First-principles data

Compound & Space group & Case & Theory & Remark & Result & experiment \\
\hline
Cu$_2$Ga$_2$Sn & P$\bar{3}$m1, #164 & - & DFT (PBEsol) & without LO-TO splitting & top zone-centre optical mode 176 cm⁻¹ & - \\
ZnSnBi$_2$ & Fm$\bar{3}$m, #225 & - & DFT (r2SCAN) & - & E$_f$ 0.31 eV per atom & - \\
carbon disulfide & P6$_3$/mmc, #194 & at 1.5 gigapascals & PET-OMAD-S (machine-learned potential) & doubtful: it includes the strain energy of another functional's geometry & enthalpy with the P42/mnm phase taken as zero 1135 meV per atom & - \\
TiGeSe$_4$O$_{12}$ & P$\bar{1}$, #2 & - & DFT (r2SCAN) & - & calculated band gap 3.30 eV & - \\
Mn$_4$FeCo$_3$ & Pmmm, #47 & - & DFT (PBEsol) & - & mass density 8.560 g/cm³; mean nearest-neighbour distance 2.418 Å; lattice parameter a 2.790 Å; lattice constant b 3.965 Å; cell parameter along the c axis 7.932 Å; average distance from the Co site to its first coordination shell 2.502 Å & - \\
palladium monosilicide & C2/m, #12 & - & DFT (r2SCAN) & - & average distance from the Pd site to its first coordination shell 2.760 Å & - \\
HfMo3Se2Te6 & P3m1 & - & M06-SX & - & calculated band gap 0.00 eV & - \\
ZnHfO$_3$ & R$\bar{3}$, #148 & - & r²SCANh & - & volume 11.4 Å³ per atom & - \\
TiMo4Ge3 & I4/mmm & - & PET-OMat-S (machine-learned potential) & - & volume 15.4 Å³ per atom & - \\
Ga$_2$Al$_4$As$_5$P & P3m1, #156 & - & DFT (PBEsol) & - & incompressibility 74 GPa & - \\
PbTi2KO6 & C2/c & - & MACE-MPA-0 (machine-learned potential) & - & volume 16.5 Å³ per atom & - \\
Cd$_3$AsCl$_3$ & Pm, #6 & - & DFT (r2SCAN) & - & Voigt–Reuss–Hill shear modulus 6.27 GPa; Young's modulus (Voigt–Reuss–Hill average) 16.32 GPa; Poisson's ratio from the Hill-averaged bulk and shear moduli 0.301; longitudinal wave velocity of the polycrystalline aggregate 2.364 km/s; transverse sound velocity v$_t$ of the polycrystalline aggregate 1.262 km/s & - \\
wurtzite-stannite Cu2ZnGeS4 & Pmn21 & - & HSEsol & - & calculated minimum direct energy gap 1.747 eV & smallest direct gap = 2.38 eV (300 K, electrolyte electroreflectance) \\
Y3Ni4Ge4 & Immm & - & HISS & - & density of states within about 0.4 eV of the Fermi energy 0.316 states/eV per atom & - \\
ordered Hf$_{0.25}$Zr$_{0.75}$Si$_2$ & P$\bar{1}$, #2 & - & hybrid DFT (HSE06) & doubtful: it includes the strain energy of another functional's geometry & energy relative to the Cm ordering 0.061 meV per atom & - \\
Ag$_2$UO$_4$ & Cmmm, #65 & - & MS-PBEl & - & calculated band gap 1.05 eV & - \\